r²SCAN predicts that Al4CaMg4N8Sr [#1] (+1.5% (001) biaxial strain) has a computed bandgap of 2.9 eV.
HSE gives C40 Si2Ta [#181] (ε_[11-20] = +1%, uniaxial) a computed bandgap of 0.0 eV. In experiments on unstrained Si2Ta (P6222), the band gap is 0 eV (a metal, no gap).
r²SCAN predicts that HfMn2As2 [I4/mmm] (+0.5% biaxial strain in the (110) plane) has a computed bandgap of 0.0 eV.
HSE gives PtPd3Ni4 [I4/mmm] a computed bandgap of 0.0 eV.
GGA-PBEsol gives Ge2SeTe [#8] ((001) in-plane biaxial strain of +3%, no out-of-plane cell relaxation) a computed bandgap of 0.4 eV.
GW (G0W0 from r2SCAN) predicts that Br5Cs2Li2Na [#1] (+3% axial strain along [100] at fixed cross-section) has a computed bandgap of 6.8 eV.
PBE0 gives Yb4P2O [I4/mmm] (remark: 4f levels left out) a computed bandgap of 2.3 eV.
PBEsol+DMFT gives CuGa4La2Pd3 [#115] a computed bandgap of 0.0 eV.
GAM gives Co5Al7 [Amm2] (+3% shear strain between [100] and [010]) a computed bandgap of 0.0 eV.
LDA predicts that Au8Zn2In [C2/m] has a computed bandgap of 0.0 eV.
MS0 gives BrCs2I5K4 [#38] (under +1.8% shear between [001] and [010]) a computed bandgap of 4.6 eV.
HSE predicts that Al4BAs4Sb [R3m] has a computed bandgap of 0.0 eV.
HSE gives Ag2AlFeCl6I2 [P1] (no spin) a computed bandgap of 0.0 eV.
vdW-DF predicts that Mg2PbS3 [#156] has a computed bandgap of 1.6 eV.
HSE predicts that Al2As2In3Sb3 [#8] has a computed bandgap of 0.7 eV.
HSE gives ferroelectric LiO3Ta [#161] a computed bandgap of 5.3 eV. In the lab, it shows a band gap of 4.7 eV.
BLYP gives F6KPd [#166] (ε_[1-100] = -3.6%, uniaxial) a computed bandgap of 0.0 eV.
rev-vdW-DF2 predicts that AlGaP2Se4Te4 [#1] has a computed bandgap of 0.7 eV.
GGA-PBEsol predicts that Fe3InSn2 [#191] (under an applied pressure of 8 GPa) has a computed bandgap of 0.0 eV.
TM predicts that Cs3FS [#221] (with the lattice vectors of Rb3SF) has a computed bandgap of 2.5 eV.
r2SCAN-L predicts that CdHfMg3O6 [#160] has a computed bandgap of 0.0 eV.
TPSSh gives BaCaTe2 [#123] a computed bandgap of 2.2 eV.
HSE gives BiNiO3 [#161] a computed bandgap of 0.0 eV. Experiment gives BiNiO3 (triclinic distorted perovskite, P-1) a band gap of 1.1 eV (powder, soft X-ray emission and absorption).
r²SCAN gives A15 Nb3Pt [Pm-3n] (-3% biaxial strain in the (110) plane, other dimensions held) a computed bandgap of 0.0 eV. Measurements on unstrained Nb3Pt (A15, Pm-3n) find a band gap of 0 eV (a metal, no gap).
rMS-RPBEl predicts that BiLuO2 [#166] (ε_[0001] = +0.75%, uniaxial) has a computed bandgap of 0.0 eV.
r²SCAN gives F6MgMo [#163] a computed bandgap of 0.5 eV.
SCAN predicts that H4IInNa2O4 [#129] has a computed bandgap of 3.6 eV.
PBEsol+DMFT gives Fe2PtAl3 [P4/mmm] a computed bandgap of 0.0 eV.
GGA-PBEsol gives Al6CoNiPt2 [#6] ((001) in-plane biaxial strain of +4.5%, no out-of-plane cell relaxation) a computed bandgap of 0.0 eV.
GGA-PBEsol predicts that AsB5P2Sb2 [#44] has a computed bandgap of 0.4 eV.
r²SCAN predicts that Ge2W [#139] (+1.2% (110) biaxial strain) has a computed bandgap of 0.0 eV.
r2SCAN+D3(BJ) predicts that C10H12Sb2O4 [#2] has a computed bandgap of 3.6 eV.